Computed values

compound, space group, system, theory, CBM depth below vacuum [eV], experiment
beta-indium monoselenide, "P6_3/mmc, hexagonal", "2D sheet, layer count 1", PBE+D3(BJ), 4.4, "InSe (layered, R3m): electron affinity 4.45 eV (few layers)"
ZrHfSe4, "C2/m, monoclinic", "2D sheet, layer count 1", HSE06@PBE, 4.7, -
GaAl2SbAs2, I-4m2, "(100) surface, 8.4 Å film", PBE+D3, 4.0, -
Ga5N2P2As(11-20) surface, "R3m, rhombohedral", 5.4 Å thick layer, DFT (PBE), 4.4, -